Simulation summary

With DFT-r2SCAN, we obtain for ordered MgSiP1.5Sb0.5 (space group C2) an electron effective mass of 0.32 m₀.

Calculations on Hf3Pd2Zn (space group P4mm) with DFT-HSE06 yield a theoretical band-gap energy of 0.00 eV.

Calculations on RhPtZnGa (space group Pmmm) with DFT-r2SCAN yield a volume per atom of 13.9 Å^3/atom.

With PET-OMat-S+D3(BJ) (machine-learned potential), we obtain for ordered Hg0.2Zn0.8Se0.4Te0.6 (space group R3m) a volume per atom of 27.2 Å^3/atom.

With PBEsol+SOC, we obtain for ordered In0.5Al0.5As0.25Sb0.75 (space group P3m1) (remark: without LO-TO splitting) a highest optical phonon frequency at Γ of 341 1/cm.

Calculations on SrGa2Al4 (space group Cmmm) with r2SCAN+SOC yield a D(E) averaged from about 0.2 eV below to about 0.2 eV above E_F of 0.442 states/eV per atom.

With DFT-HSE06, we obtain for Cs2SnCl4Br2 (space group I4/mmm) a ΔH_f of -1.57 eV per atom.

Calculations on ScNiGe (space group P-62m) with DFT-PBEsol yield an elastic modulus C33 of 224.8 GPa, an elastic modulus C44 of 92.66 GPa, a Poisson's ratio (Hill) of 0.266, a longitudinal sound speed in the polycrystalline material of 6.035 km s⁻¹, a polycrystalline transverse sound velocity of 3.408 km s⁻¹ and a Debye temperature Θ_D from the average sound velocity of 457.9 K.

Calculations on HfTiSnO6 (space group P312) with DFT-HSE06 yield a theoretical band-gap energy of 3.70 eV.

With DFT-PBEsol, we obtain for SnSiO4 (space group C2221) a Debye temperature Θ_D from the average sound velocity of 267.7 K.

In experiments on GaSe (P63/mmc), the smallest direct gap is 1.97 eV (powder, diffuse reflectance). Calculations on beta-gallium monoselenide (space group P63/mmc) with evGW0@r2SCAN yield a theoretical minimum vertical band gap of 2.280 eV.

Calculations on Mo2Ru (space group I4/mmm) with DFT-r2SCAN yield a ρ_0λ within the basal plane of 4.516 10⁻¹⁶ Ω m² and a ρλ along the c-axis of 6.636 10⁻¹⁶ Ω m².

With DFT-r2SCAN, we obtain for MgCdZn3Se5 (space group R3m) a ρ_calc of 4.916 g/cm³, a nearest-neighbor distance averaged over all atoms of 2.491 angstrom, a lattice parameter a of 4.099 angstrom, a unit-cell parameter c of 50.67 angstrom and an average of the 4 shortest interatomic distances from the Se site of 2.520 angstrom.

Calculations on ordered Zr0.5Ti0.5Se1.5Te0.5 (space group P3m1) with LDA+SOC yield a D(E) averaged from about 0.2 eV below to about 0.2 eV above E_F of 0.289 states/eV per atom.

With RPA@r2SCAN, we obtain for Mo2RhNi (space group P4/mmm) a ΔH_f of -0.06 eV per atom.

With DFT-HSE06, we obtain for LiCuC2 (space group P4/mmm) a wavenumber of the lowest-lying optical phonon at the Brillouin zone centre (negative if imaginary) of 180.8 1/cm.